{"formula": "ZrPt2Se6", "sg": "P-3m1", "case": "+1.2% biaxial strain in the (0001) plane", "xc": "rev-vdW-DF2", "strain normal to the (0001) plane [%]": -1.280}
{"formula": "AlB5N6", "sg": "Amm2", "case": "external pressure of 1.5 GPa", "xc": "PBE+D3(BJ)", "computed band gap [eV]": 2.07}
{"formula": "InAl3P2Sb2", "sg": "R3m", "xc": "PBE", "mean electron effective mass [m_e]": 0.09}
{"formula": "InGaSeTe", "sg": "R3m", "case": "-1.2% biaxial strain in the (0001) plane", "xc": "PBE+D3(BJ)", "lowest optical phonon at the zone centre (negative if imaginary) [cm⁻¹]": 41.33}
{"formula": "ordered Sc0.25Ga0.25Al0.5N", "sg": "P-42m", "case": "shear strain of +2.25% between the [001] and [100] directions", "xc": "LDA", "mean electron effective mass [m_e]": 0.90}
{"formula": "Hg3AsSe4I", "sg": "P6_3mc", "case": "shear strain of +2.25% between the [1-100] and [11-20] directions", "xc": "PBE+D3(BJ)", "computed band gap [eV]": 1.13, "measured": "Hg3AsSe4I (P63mc): optical gap = 2.13 eV (taken as an indirect gap, at an unstated temperature, from a Tauc plot of absorption, on a single crystal)"}
{"formula": "ThNi2H2", "sg": "P6/mmm", "xc": "MS2", "density of states within about 0.2 eV of the Fermi level [states/eV per atom]": 0.568}
{"formula": "TiVSi4", "sg": "F222", "xc": "PBEsol", "density of states within about 0.2 eV of the Fermi level [states/eV per atom]": 0.327}
{"formula": "ZnTe", "sg": "F-43m", "case": "+0.75% biaxial strain in the (001) plane", "xc": "SCAN", "energy relative to the unstrained cell [meV/atom]": 0.584, "mean in-plane stress, positive in tension [GPa]": 0.520}
{"formula": "InCo", "sg": "Pm-3m", "xc": "PET-OMat-S (machine-learned potential)", "volume [Å³/atom]": 15.3}
{"formula": "AuCuSn2", "sg": "P-3m1", "case": "-3% uniaxial strain along [0001]", "xc": "LDA", "volume [Å³/atom]": 19.5}
{"formula": "NbS2Cl2", "case": "sheet, on the lattice of NbS2Br2", "xc": "PBEsol", "mean electron effective mass [m_e]": 1.24}
{"formula": "Pb2Si3C3Sn2", "sg": "P3m1", "xc": "LDA", "density of states within about 0.2 eV of the Fermi level [states/eV per atom]": 0.326}
{"formula": "ordered W0.25Mo0.75S2", "sg": "Imm2", "case": "shear strain of +5.4% between the [100] and [001] directions", "xc": "PBE+D3(BJ)", "remark": "doubtful", "mean electron effective mass [m_e]": 0.61}
{"formula": "ordered Mg0.5Zn0.5O", "sg": "P3m1", "xc": "vdW-DF-cx", "mean electron effective mass [m_e]": 0.29}
{"formula": "MgAg2In", "sg": "Fm-3m", "case": "uniaxial strain ε = -4.5% along [111]", "xc": "PBE+D3", "uniaxial stress, positive in tension [GPa]": -6.400}
{"formula": "ordered Ba0.5Sr0.5O", "sg": "P4/mmm", "case": "external pressure of 3 GPa", "xc": "PBEsol", "lattice constant a [Å]": 3.748, "lattice constant c [Å]": 5.295, "density [g/cm³]": 5.735, "mean distance to the nearest neighbour [Å]": 2.648, "shortest distance from Ba to its first shell of neighbours [Å]": 2.648, "longest distance from Ba to its first shell of neighbours [Å]": 2.650}
{"formula": "Sr2RuFeO6", "sg": "P4/mmm", "xc": "rVV10", "net magnetic moment [μB/atom]": 0.42}
{"formula": "ordered Ba0.5Ca0.5CrO3", "sg": "P4/mmm", "case": "(001)-layered antiferromagnetic order", "xc": "r²SCAN+rVV10", "net magnetic moment [μB/atom]": 0.00}
{"formula": "ScAg4", "sg": "I4/m", "case": "external pressure of 8 GPa", "xc": "WC", "density of states at the Fermi level [states/eV per atom]": 0.327}
{"formula": "Ga6Al2P7As", "sg": "P3m1", "xc": "PBEsol", "volume [Å³/atom]": 20.5}
{"formula": "PbNiBO4", "sg": "Ccc2", "xc": "PBE+U", "formation energy [eV/atom]": -1.74}
{"formula": "ilmenite-type ZnGeO3", "xc": "HSE06@PBE", "computed smallest direct gap [eV]": 4.056}
{"formula": "GaAsSe2Te", "case": "two-dimensional crystal", "xc": "PBE", "mean distance to the nearest neighbour [Å]": 2.674, "height between the outermost atoms [Å]": 6.519, "lattice constant a [Å]": 3.890, "mean distance from the Ga site to its 3 nearest neighbours [Å]": 2.556}
{"formula": "ordered Si0.5Sn0.5O2", "sg": "Cmmm", "xc": "PBEsol", "volume [Å³/atom]": 10.0}
{"formula": "HfZrCSe", "sg": "R3m", "xc": "SevenNet-0 (machine-learned potential)", "elastic constant C44 [GPa]": 63.32, "Poisson's ratio (Hill average)": 0.287, "longitudinal speed of sound in a polycrystal [km/s]": 5.129, "transverse speed of sound in a polycrystal [km/s]": 2.805, "elastic Debye temperature [K]": 366.6}
{"formula": "delta′-NbN", "case": "uniaxial strain ε = +1% along [0001]", "xc": "r2SCAN", "volume [Å³/atom]": 11.0, "measured": "unstrained NbN (P63/mmc): volume = 10.55 Å³/atom (diffraction)"}
{"formula": "Nb2O5", "sg": "I4/mmm", "xc": "LDA", "remark": "doubtful: it includes the strain energy of another functional's geometry", "formation energy [eV/atom]": -2.80, "measured": "Nb2O5 (phase not stated): formation enthalpy = -455.2 kcal/mol (298 K, combustion calorimetry)"}
{"formula": "ordered Al0.25Ga0.75Te0.375Se0.375S0.25", "sg": "Pm", "case": "external pressure of 3 GPa", "xc": "GLLB-SC", "mean electron effective mass [m_e]": 0.53}
{"formula": "wurtzite ZnSe", "xc": "PBE", "remark": "doubtful", "mean electronic relative permittivity": 7.208, "measured": "ZnSe (F-43m): electronic permittivity = 5.7"}
{"formula": "Si4C3Ge", "sg": "Amm2", "case": "uniaxial strain ε = +1% along [001]", "xc": "r2SCAN", "longest distance from Ge to its first shell of neighbours [Å]": 2.227, "mean transverse strain [%]": -0.234}
{"formula": "CsCuCl3", "sg": "P6_3/mmc", "xc": "PBEsol", "density [g/cm³]": 3.950, "mean distance to the nearest neighbour [Å]": 2.638, "lattice constant a [Å]": 7.077, "lattice constant c [Å]": 5.869, "mean distance from the Cl site to its 2 nearest neighbours [Å]": 2.412, "measured": "a = 7.229, c = 6.149 Å (α, single crystal, 470 K, X-ray diffraction)"}